DFT results

Within LDA, CuZnO2 (P3m1) is found to have a density of states within about 0.4 eV of the Fermi energy of 0.644 states/eV per atom.
a zinc-blende mercury(II) selenide(110) slab (F-43m) (slab thickness = 17.4 Å) was studied in r2SCAN, where its ionization potential equals 5.47 eV. In the lab, HgSe (F-43m) shows an ionisation energy of 5.8 eV (photoelectric threshold).
MgSn2Br6 (P-31m) was studied in LDA, where its directional harmonic mean hole mass ⟨1/mh*⟩⁻¹ equals 0.458 m_e, its VRH shear modulus G equals 11.39 GPa, its Hill-averaged Young's modulus equals 31.03 GPa, its second-order elastic constant C11 equals 47.95 GPa and its second-order elastic constant C12 equals 29.26 GPa.
a monoclinic zirconium(IV) oxide(010) slab (P21/c) (slab thickness = 5.2 Å) was studied in PBE, where its calculated minimum vertical band gap equals 2.156 eV. As measured, bulk ZrO2 (monoclinic, P21/c) has a smallest direct gap of 5.3 eV (electron energy loss spectroscopy).
A free-standing 2D crystal of YInSSe2 (R3m) (number of layers: 3) was studied in GLLB-SC, where its electron effective mass equals 0.51 m_e.
Within PBEsol, the (100) surface of LiBe2PbGe (P4/nmm) (5.9 Å film) is found to have a work function φ of 4.02 eV.
Within r²SCAN+D3(BJ)-ATM, a neutral O-site vacancy (next to 3 Sc and 1 Zn) in ScZnAlO4 (R3m) (biaxially strained by -3% in the (0001) plane (ordered-cell indices), supercell of 28 atoms, chemical potentials of the pure elements) is found to have a defect formation energy of 6.01 eV.
A free-standing 2D crystal of indium(II) telluride (P-6m2) (1L nanosheet) was studied in LDA, where its ionization potential equals 5.61 eV.
Within PBE, a neutral Sn-on-Si antisite (site 3 of 4) in SnGeSi4N8 (Pm) (28-atom cell) is found to have a calculated largest energy gap near the Fermi level of 2.550 eV and a calculated electronic gap between occupied and empty levels of 2.550 eV.
An Al substitutional on Si (site 2 of 2) in dipalladium silicide (P31m) (site fraction 1/9) was studied in PBEsol (remark: doubtful), where its substitution energy equals 0.19 eV.
a Cd2AsCl(11-20) slab (P3m1) (slab thickness = 6.6 Å) was studied in PBE+D3, where its ionization potential equals 5.23 eV.
Within PBEsol, a MnFe2Co(11-20) slab (P3m1) (slab thickness = 6.1 Å) (remark: doubtful) is found to have a surface energy σ of 3.94 J/m2.
Within PET-MAD-S 1.6 (machine-learned potential), the (11-20) surface of CdZnTe2 (R3m) (4.5 Å film) is found to have a surface energy σ of 0.25 J/m2.
Within PBEsol, Ba3In2O6 (I4/mmm) is found to have a formation energy per atom of -2.27 eV/atom.
Within LDA (VWN), a free-standing 2D crystal of niobium(IV) selenide (P63/mmc) (number of layers: 2) is found to have a density of states within about 0.2 eV of the Fermi energy of 0.866 states/eV per atom.
Within HSE06@PBE, SrCaC2O6 (Pmc21) is found to have a calculated largest energy gap near the Fermi level of 6.746 eV and a calculated electronic gap between occupied and empty levels of 6.746 eV.
a TaVO5(010) slab (P21/m) (slab thickness = 3.7 Å) was studied in HSE06, where its electron affinity (EA) equals 4.61 eV.
Within PBEsol, the (001) surface of ZrTi4N5 (Immm) (7.6 Å film) is found to have a surface energy σ of 2.97 J/m2.
Within LDA, a Hg2PBr(11-20) slab (R3m) (slab thickness = 4.3 Å) is found to have an ionization potential of 5.78 eV.
A free-standing 2D crystal of Cu3Bi2 (P-3m1) (1L nanosheet) was studied in PBE+D3 (remark: doubtful), where its density of states within about 0.2 eV of the Fermi energy equals 0.345 states/eV per atom.
Within HSE06, CdZnPbO4 (Pmma) is found to have a calculated band gap Eg of 1.10 eV.
Within LDA, a neutral Si-site vacancy in beta-trisilicon tetranitride (Si-rich environment, 28 atoms per supercell) is found to have a defect formation energy of 12.47 eV.
The (110) surface of α-CsCl (Pm-3m) (17.2 Å film) was studied in PBEsol, where its electron affinity (EA) equals 0.92 eV.
AgPd3Zn4 (R-3m) was studied in SevenNet-0 (machine-learned potential), where its bulk elastic modulus equals 115 GPa.
Within PBEsol, an As substitutional on Si (5-fold site) in LaIrSi3 (I4mm) (site fraction 1/15) is found to have a substitution energy of 0.02 eV.
Within PBE+D3(BJ), a neutral Br-site vacancy in a sheet of copper dibromide (supercell size: 36 atoms) (remark: doubtful: the cells may be in different spin or electronic states, so their differences needn't come from the stated change) is found to have a density of states within about 0.4 eV of the Fermi energy of 0.760 states/eV per atom.
Within PBEsol+D3, a neutral P-site vacancy (site 2 of 2) in MgSiP2O8 (Amm2) (supercell size: 24 atoms) is found to have a total spin magnetic moment of the cell of 3 μ_B and a largest on-site spin moment of 0.785 μ_B.
Within PBEsol, a MnAu2(001) slab (I4/mmm) (slab thickness = 8.7 Å) is found to have a work function φ of 4.92 eV.
A free-standing 2D crystal of NiSnO2 was studied in PBE, where its average nearest-neighbor distance ⟨dNN⟩ equals 1.975 Å, its thickness excluding van der Waals radii equals 2.600 Å, its unit-cell parameter a equals 5.261 Å, its cell length b equals 5.306 Å, its avg. distance from Sn to its 4 NNs equals 2.281 Å and its avg. distance from Ni to its 4 NNs equals 1.873 Å.
Within PBE, a neutral Li vacancy (site 2 of 2) in Li2CuMoWO8 (P1) (26-atom cell, from the pure elements) (remark: doubtful) is found to have a defect formation energy of 4.51 eV.
Within PET-OMat-S (machine-learned potential), a zinc-blende mercury(II) telluride(110) slab (slab thickness = 4.7 Å) is found to have a surface energy σ of 0.07 J/m2.
a SnGe4Se2Te3(010) slab (Cm) (slab thickness = 6.2 Å) was studied in PET-MAD-S 1.6 (machine-learned potential), where its surface energy σ equals 0.40 J/m2.